Within PBEsol, Al5InPAs5 in Pm is found to have an average volume per atom of 23.3 Å³/atom.
rock-salt ZnO in Fm-3m was studied in PBE, where its average volume per atom equals 10.2 Å³/atom. When ZnO (P63mc) is measured, the volume is 11.80 Å³/atom (diffraction).
inverse perovskite Ca3PbO was studied in PBE, where its average volume per atom equals 23.1 Å³/atom. In experiments on it, the volume is 22.77 Å³/atom (diffraction).
γ′-TiCo3 was studied in PBEsol, where its average volume per atom equals 11.1 Å³/atom. As measured, TiCo3 (Pm-3m) has a volume of 11.80 Å³/atom (diffraction).
Within PET-OMAD-S (machine-learned potential), CaTlScN2 in R3m, no. 160 is found to have an average volume per atom of 15.6 Å³/atom.
MgZn4S4Se in R3m, no. 160 was studied in r2SCAN, where its average volume per atom equals 20.8 Å³/atom.
HfGeSi4N8 in Pm was studied in MACE-MPA-0 (machine-learned potential), where its average volume per atom equals 11.9 Å³/atom.
Within SevenNet-0 (machine-learned potential), Zn2AsBr in R3m, no. 160 is found to have an average volume per atom of 27.2 Å³/atom.